crystal & space group & case & method & remark & result & measured \\
\hline
Mn2V3O8 & R-3 & - & r²SCAN+U & - & theoretical direct band gap 1.23 eV & - \\
Al1 C1 Li1 & P4/nmm, no. 129 & - & r²SCAN+rVV10 & - & net magnetization 0.00 Bohr magnetons per atom & - \\
scheelite-type CaMoO4 & I41/a & - & HSE06 & - & theoretical direct band gap 4.88 eV & band gap 3.87 eV (powder, optical band gap) \\
Au1 Li1 Na2 S2 & Ibam, no. 72 & - & an optimally tuned hybrid (PBE-based) & - & SR exact-exchange weight from optimal tuning 35.5 %; spatial spread of the Wannier orbital on which the hybrid functional is tuned 2.17 Å² & - \\
B7 Ni1 P9 & P3m1, no. 156 & - & r²SCAN & the magnetic order is undecided & maximum on-site magnetic moment 0.24 μ_B; saturation magnetization 0.02 T; magnitude of the spin polarisation P at the Fermi energy 15 %; energy advantage of parallel spin alignment over the best alternative arrangement -0.1 meV per magnetic atom & - \\
CaLaIO6 & P-31c & - & GGA-PBE & - & formation energy from the elements -1.81 eV per atom & - \\
Rb2AgCuF6 & Fm-3m & - & HSE06 & - & formation energy from the elements -2.08 eV per atom & - \\
Ir2 Ni1 W1 & Cmcm, no. 63 & - & r²SCAN & - & crystallographic density Dx 19.05 g/cm³; cohesion energy 6.95 eV per atom; N(EF) 0.78 per eV per atom & - \\
Al3 Co2 F15 & P2/m, no. 10 & - & r²SCAN+U & - & volume 12.8 Å^3/atom & - \\
AcBr₃ (actinium(III) bromide) & P6₃/m, no. 176 & - & r²SCAN+rVV10 & - & crystallographic density Dx 5.82 g/cm³; cohesion energy 4.46 eV per atom & density 5.85 g/cm³ (printed as specific gravity) \\
ZnIn2Te4 & I-4 & - & optB88-vdW & - & theoretical direct band gap 0.74 eV & smallest direct gap 1.87 eV (reflectivity) \\
EuOCl (europium oxide chloride) & R3̄m, no. 166 & - & r²SCAN & - & volume 21.0 Å^3/atom & EuOCl (P4/nmm): volume 17.54 Å³/atom (diffraction) \\
Cr3 O8 Tc1 & Cmmm, no. 65 & - & r²SCAN & - & volume 9.9 Å^3/atom & - \\
Ta2RhB2 & P4/mbm & no spin & GGA-PBE & - & crystallographic density Dx 13.51 g/cm³; cohesion energy 7.57 eV per atom; N(EF) 0.57 per eV per atom & - \\
hexagonal yttrium sulfofluoride & - & - & r²SCAN+D3 & - & formation energy from the elements -3.33 eV per atom & - \\
C2 Cd1 Mg1 O6 & P3̄1c, no. 163 & - & r²SCAN & - & formation energy from the elements -1.85 eV per atom & - \\
RbPaSe3 & Pnma & - & r²SCAN & - & theoretical VBM–CBM gap 1.15 eV & - \\
Cd1 O14 P4 V2 & P1̄, no. 2 & - & r²SCAN+U & - & formation energy from the elements -2.46 eV per atom & - \\
B1 F4 I2 Na3 & I4̄2m, no. 121 & - & GGA-PBE & - & formation energy from the elements -2.25 eV per atom & - \\
Nb3Pd4Sb4 & P-43m & - & GGA-PBE & - & maximum on-site magnetic moment 0.59 μ_B; saturation magnetization 0.13 T; magnitude of the spin polarisation P at the Fermi energy 62 %; energy advantage of parallel spin alignment over the best alternative arrangement 28 meV per magnetic atom & - \\
Cu2 Gd1 Ge2 & I4/mmm, no. 139 & - & r²SCAN+rVV10 & - & volume 16.7 Å^3/atom & - \\
Mn1 Ni1 O3 & P2₁2₁2₁, no. 19 & - & r²SCAN+rVV10 & - & crystallographic density Dx 5.98 g/cm³; energy relative to the most stable decomposition products 160 meV per atom; cohesion energy 5.03 eV per atom & - \\
Ca2 N2 Zn1 & I4/mmm, no. 139 & - & r²SCAN with spin-orbit coupling & - & r2SCAN spin splitting at the valence band maximum 0.000 meV; Rashba parameter at the VBM (r2SCAN) 0.00 eV Å; CB-edge spin splitting Δc from r2SCAN 0.000 meV; αR (CBM, r2SCAN) 0.00 eV Å; ΔE_valley (VBM, r2SCAN) 0.000 meV & - \\
ScOsC2 & Cmcm & - & r²SCAN & - & formation energy from the elements -0.14 eV per atom & - \\